DFT results

Calculations on AlB2 in P6/mmm (+0.5% uniaxial strain along [0001]) with HISS yield a calculated band gap of 0.00 eV. Calculations on O₈Sn₃V in Immm with r²SCAN (remark: doubtful) yield a hole mass (harmonic mean over directions) of 3.156 m_e. Calculations on Cu₂Pt in P3̄m1 with vdW-DF-C09 (remark: without LO-TO splitting) yield a highest zone-center phonon of 260 cm-1. With GGA-PBEsol, we obtain for ScGe2NbO8 in I-4 a shear modulus (Hill average) of 76.54 GPa, a Young's modulus (Hill average) of 205.3 GPa, an elastic constant C11 of 420.7 GPa, an elastic constant C12 of 171.8 GPa and an elastic constant C13 of 125.2 GPa. Calculations on Bi₂CsF₇ in Cmmm (-0.75% axial strain in the [001] direction) with DD-RSH-CAM yield a calculated band gap of 7.19 eV. Calculations on Ba₂CuIn in Fm3̄m with PET-OMAD-S (machine-learned potential) yield a longitudinal speed of sound in a polycrystal of 2.369 km/s, a transverse speed of sound in a polycrystal of 0.981 km/s and an elastic Debye temperature of 102.6 K. With GGA-PBEsol, we obtain for CuNi₂Si in I4/mmm (remark: without LO-TO splitting) a highest zone-center phonon of 313 cm-1. With r²SCAN, we obtain for Ta2Si in I4/mcm (-1.2% uniaxial strain along [100]) a lowest optical phonon at the zone centre (negative if imaginary) of 107.0 cm⁻¹. Calculations on PbSSeSn in R3̄m (-3% biaxial (0001) strain at constant perpendicular cell length) with GGA-PBEsol yield a calculated band gap of 0.00 eV. With RPA@r2SCAN, we obtain for HfN₂Sc in P6₃/mmc an energy relative to the P4/mmm structure of 86.54 meV/atom. Calculations on titanium dioxide in Pna2₁ with r²SCAN yield a volume of 24.2 Å³/atom. In experiments on TiO2 (P42/mnm), the volume is 10.41 Å³/atom (diffraction). Calculations on silver gallium oxide in I4̄2d (+1.2% axial strain in the [110] direction) with GGA-PBEsol yield a density of states within about 0.2 eV of the Fermi level of 0.272 states/eV per atom, an energy relative to the unstrained cell of 0.447 meV/atom and a uniaxial stress, positive in tension of 0.889 GPa. With MS-PBEl, we obtain for AlHfTi₆ in P6̄m2 a density of states within about 0.4 eV of the Fermi level of 1.043 states/eV per atom and an energy of mixing from Ti3Al and Ti3Hf in the P63/mmc structure of 61.93 meV/atom. With vdW-DF3-opt1, we obtain for Zr3SiSe in Cmcm (+2.4% biaxial strain in the (001) plane, other dimensions held) a density of states within about 0.2 eV of the Fermi level of 0.678 states/eV per atom, an energy relative to the unstrained cell of 17.23 meV/atom and a mean in-plane stress, positive in tension of 5.280 GPa. With HSE, we obtain for Al₅AsBi₂P₂ in I4̄m2 a calculated smallest direct gap of 0.920 eV. With GGA-PBEsol, we obtain for Mg2Sc2MoWO8 in C2/m (remark: not the ground state) a lowest optical phonon at the zone centre (negative if imaginary) of -364.3 cm⁻¹. Calculations on F₆NO₂P in C2/m (external pressure of 1 GPa) with SevenNet-l3i5+D3(BJ) (machine-learned potential) yield a lowest optical phonon at the zone centre (negative if imaginary) of 22.38 cm⁻¹. With GGA-PBEsol, we obtain for Al₃As₃GaP in Cm (-0.5% (010) biaxial strain) a calculated smallest direct gap of 1.520 eV. With HSE06+D3(BJ), we obtain for ZrSSe in P3m1 (+3% biaxial strain in the (0001) plane) a calculated band gap of 1.52 eV. Experimentally, ZrSSe (P-3m1) has a band gap of 1.46 eV (single crystal, n-type, approximate). With CAM-B3LYP, we obtain for GaAlSb2 in R3m (+2.4% biaxial strain in the (0001) plane, other dimensions held) a calculated smallest direct gap of 2.650 eV. Calculations on Hf₂N₂S in P3̄m1 (+0.75% axial strain in the [0001] direction) with N12 yield a volume of 13.7 Å³/atom. Calculations on CSi₃Sn₆ in R3m with GGA-PBEsol yield a volume of 24.7 Å³/atom. Calculations on Ca3Ag2 in P-3m1 with r²SCAN yield a lattice constant a of 5.201 Å, a lattice constant c of 6.359 Å, a density of 3.746 g/cm³ and a mean distance to the nearest neighbour of 3.142 Å. With r²SCAN, we obtain for AlPt₂Sr₂ in Immm (using the Sr₂Pt₂Sn cell parameters) a calculated band gap of 0.00 eV. Calculations on sphalerite zinc telluride (+6.75% shear, axes [001] and [110]) with bond-order (force field) yield an energy relative to the unstrained cell of 10.06 meV/atom and a shear stress of 1.704 GPa. Calculations on wurtzite MgSe in P63mc (+3.6% biaxial strain in the (11-20) plane) with mBJ yield a calculated band gap of 3.66 eV. In experiments on unstrained MgSe (zinc blende, F-43m), the band gap is 4.05 eV (300 K). Calculations on CGaV₂ in R3̄m with HSE (remark: without LO-TO splitting) yield a highest zone-center phonon of 727 cm-1. Calculations on Ag2GaAl2 in P2/m with GGA-PBEsol yield a formation energy of 0.07 eV/atom. With HSE, we obtain for GeHfN₄Sn₂ in Cm a calculated band gap of 1.84 eV. With PBEsol+SOC, we obtain for CdNdNi₄ in F4̄3m a density of states within about 0.2 eV of the Fermi level of 1.615 states/eV per atom, a largest spin moment on one atom of 2.812 μB and a largest orbital moment on one atom, in size of 1.968 μB. With r2SCAN-L, we obtain for Ga₂GeTe in I4̄2d an electron effective mass of 0.03 m_e. Calculations on L10 iron platinum (external pressure of 6 GPa) with r²SCAN yield a volume of 13.6 Å³/atom. When FePt (P4/mmm) at ambient pressure is measured, the volume is 13.70 Å³/atom (diffraction).